Computed values

Within PET-MAD-S 1.6 (machine-learned potential), trigonal In$_2$AlSb$_2$As in P3m1 (-1.2% biaxial strain in the (0001) plane) is found to have a V/N of 30 Å^3/atom.
Within DFT (r2SCAN), hexagonal hafnium zirconium nitride Hf$_5$ZrN$_6$ in P$\bar{6}$m2 (at 4 GPa) is found to have a V/N of 11 Å^3/atom.
CdZnP4 in F222 was studied in PET-OMat-S (machine-learned potential), where its V/N equals 21 Å^3/atom.
cubic caesium lead fluoride in Pm$\bar{3}$m was studied in PET-MAD-S 1.6 (machine-learned potential), where its V/N equals 23 Å^3/atom. Experiment gives it a volume of 21.77 Å³/atom (diffraction).
Within rigid-ion Morse (force field), orthorhombic ZrSi$_2$O$_6$ in C222 (+2.4% biaxial strain in the (001) plane) is found to have a V/N of 18 Å^3/atom.
beta-manganese(IV) oxide (-1.5% biaxial strain in the (100) plane) was studied in MACE-MPA-0 (machine-learned potential), where its V/N equals 10 Å^3/atom. In experiments on unstrained MnO2 (P42/mnm), the volume is 9.25 Å³/atom (diffraction).
Fe3ZnC in Pm-3m was studied in WC, where its V/N equals 10 Å^3/atom.
Within PET-MAD-S 1.6 (machine-learned potential), WCu in P4/mmm is found to have a V/N of 14 Å^3/atom.
Within PET-OMat-S (machine-learned potential), rhombohedral Au-Zn compound Au$_5$Zn in R32 is found to have a V/N of 18 Å^3/atom.
Within DFT (r2SCAN), monoclinic ordered NiSi$_{0.25}$Ge$_{0.75}$ in Pm is found to have a V/N of 13 Å^3/atom.
Within GFN1-xTB (tight binding), Th2S3-type Ti2O3 in Pnma (+1% biaxial strain in the (001) plane) is found to have a V/N of 9 Å^3/atom. In the lab, unstrained Ti2O3 (R-3c) shows a volume of 10.53 Å³/atom (diffraction).
Within DFT (PBE), orthorhombic strontium tin oxide in Imma (+0.8% uniaxial strain along [100]) is found to have a V/N of 14 Å^3/atom. As measured, unstrained SrSnO3 (Pnma) has a volume of 13.13 Å³/atom (diffraction).
monoclinic SnSiN$_2$O in Cc was studied in DFT (PBEsol), where its V/N equals 15 Å^3/atom.
Within PET-OMat-S (machine-learned potential), rhombohedral InBN$_2$ in R$\bar{3}$m is found to have a V/N of 9 Å^3/atom.
cubic Pt-Cu compound PtCu$_3$ in Pm$\bar{3}$m was studied in SevenNet-l3i5 (machine-learned potential), where its V/N equals 13 Å^3/atom.
rock-salt zinc monoxide in Fm$\bar{3}$m (+1.6% biaxial strain in the (001) plane) was studied in PBE+D3(BJ), where its V/N equals 10 Å^3/atom. In the lab, unstrained ZnO (P63mc) shows a volume of 11.90 Å³/atom (298 K, diffraction).